DFT results

HSE06 hybrid DFT run on orthorhombic OsB2 (space group Pmmn) finished: orientation-averaged shear modulus G = 187 GPa, Young's modulus (isotropic average) = 473 GPa, ν (polycrystalline) = 0.267, elastic stiffness coefficient c11 = 609 GPa, elastic stiffness coefficient c12 = 185 GPa, elastic stiffness coefficient c13 = 131 GPa [measured: Young's modulus 410 GPa (polycrystal, nanoindentation)]
DFT (PBEsol) run on beryllium telluride (space group F-43m) finished: cell volume per atom = 22.2 Å3/atom
r²SCAN+D4 run on perovskite rubidium trifluoromanganate (space group Pm-3m) finished: formation energy from the elements = -3.02 eV per atom
PBE+D3 run on cubic lutetium dihydride finished: a-axis lattice constant = 4.964 angstrom [measured: a = 5.033 Å (cubic fluorite-type, powder)]
HSEsol run on D022 VAl3 (space group I4/mmm) finished: a-axis lattice constant = 3.713 angstrom, unit-cell parameter c = 8.202 angstrom [measured: a = 3.78, c = 8.33 Å (D0_22)]
r²SCAN0 run on α-AgGaO2 (space group R-3m) finished: calculated minimum direct energy gap = 4.64 eV [measured: AgGaO2 (β, cristobalite structure, Pna21): band gap 2.18 eV]
optB88-vdW run on monoclinic potassium lutetium double tungstate finished: a-axis lattice constant = 10.688 angstrom, b-axis length = 10.287 angstrom, unit-cell parameter c = 7.512 angstrom, unit-cell angle β = 130.82 ° [measured: a = 10.576, b = 10.214, c = 7.487 Å (single crystal, single-crystal X-ray diffraction, on the paper's own axes)]
DFT (PBEsol) run on ErBiW2O9 (space group Pnma) (remark: 4f levels left out) finished: calculated electronic band gap = 2.68 eV
HSE06+D3 run on 1T-TiTe2 (space group P-3m1) finished: calculated electronic band gap = 0.00 eV [measured: band gap 0 eV (metallic, no gap)]
LAK run on thorium(IV) oxide (space group Fm-3m) finished: calculated minimum direct energy gap = 5.03 eV [measured: band gap 5.75 eV]
r²SCAN0 run on Mn5Si3O12 garnet finished: bulk modulus B0 = 165 GPa [measured: bulk modulus 151.6 GPa (garnet, single crystal, K0' = 6.4, high-pressure X-ray diffraction)]
r²SCAN+D4 run on δ3-molybdenum mononitride finished: elastic stiffness coefficient c33 = 770 GPa, elastic stiffness coefficient c44 = 262 GPa, elastic stiffness coefficient c66 = 157 GPa
HSE06+D3 run on iridium finished: elastic stiffness coefficient c33 = 741 GPa, elastic stiffness coefficient c44 = 344 GPa, elastic stiffness coefficient c66 = 344 GPa [measured: C44 268.82 GPa (single crystal, 298 K)]
DFT-LDA run on Rb4Ge(P2Se6)2 (space group Pca21) finished: formation energy from the elements = -0.53 eV per atom
r2SCAN meta-GGA run on CaF2 (space group Fm-3m) finished: a-axis lattice constant = 5.435 angstrom [measured: a = 5.46 Å (fluorite, 298 K)]
r²SCAN+rVV10 run on CsCl-type nickel monoaluminide finished: elastic stiffness coefficient c33 = 238 GPa, elastic stiffness coefficient c44 = 139 GPa, elastic stiffness coefficient c66 = 139 GPa [measured: C44 116.8 GPa (single crystal)]
DFT (PBEsol) run on tetragonal magnesium dihydride finished: cell volume per atom = 10.1 Å3/atom [measured: volume 10.27 Å³/atom (diffraction)]
LAK run on TaFe2 (space group P63/mmc) finished: formation energy from the elements = -0.01 eV per atom [measured: formation enthalpy -57.8 kJ/mol, or -0.2 eV/atom]
HSEsol run on Eu3In2P4 (space group Pnnm) finished: calculated minimum direct energy gap = 0.29 eV [measured: band gap 0.45 eV (orthorhombic, 298 K)]
HSE06 hybrid DFT run on Lu5Sn3 (space group P63/mcm) finished: formation energy from the elements = -0.76 eV per atom
B3LYP run on alpha′-NaV2O5 finished: spin magnetic moment μS on the vanadium atom = 0.38 Bohr magnetons
AM05 run on molybdenum(II) iodide (space group Cmce) (remark: it relaxed far from the starting structure) finished: magnetic moment = 0.00 μ_B/atom
PET-OMATPES (a learned potential that was trained on r²SCAN), at its own relaxed structure and not DFT's run on B2 zirconium cobalt (space group Pm-3m) finished: cell volume per atom = 16.5 Å3/atom [measured: volume 16.29 Å³/atom (diffraction)]
r2SCAN meta-GGA run on columbite magnesium metaniobate finished: a-axis lattice constant = 14.218 angstrom, b-axis length = 5.716 angstrom, unit-cell parameter c = 5.028 angstrom [measured: a = 14.188, b = 5.7, c = 5.033 Å (diffraction, on the paper's own axes)]
rVV10 run on ZrGeTe4 (space group Cmc21) finished: formation energy from the elements = -0.47 eV per atom
revPBE+D3 run on half-Heusler LuPtBi (space group F-43m) finished: longitudinal sound velocity = 3.50 km/s, shear-wave speed = 1.85 km/s, ΘD = 214 K [measured: Debye temperature 190 K (cubic half-Heusler, calorimetric, specific heat)]
r²SCAN+D3 run on hexagonal Pd2Ge (space group P-62m) finished: cell volume per atom = 14.8 Å3/atom
BEEF-vdW run on LaV2Al20 (space group Fd-3m) finished: a-axis lattice constant = 14.564 angstrom [measured: a = 14.622 Å (diffraction)]
revPBE+D3 run on hexagonal CrH (space group P63/mmc) finished: magnetic moment = 0.00 μ_B/atom
HSE06+D3 run on diphosphorus pentaselenide (space group P21/c) finished: a-axis lattice constant = 6.831 angstrom, b-axis length = 19.806 angstrom, unit-cell parameter c = 5.592 angstrom, unit-cell angle β = 113.67 °
optB86b-vdW run on orthorhombic PdSe2 (space group Pbca) finished: cell volume per atom = 20.1 Å3/atom [measured: volume 21.20 Å³/atom (diffraction)]
DFT (PBEsol) run on LaSbS2Br2 (space group P21/c) finished: calculated electronic band gap = 2.05 eV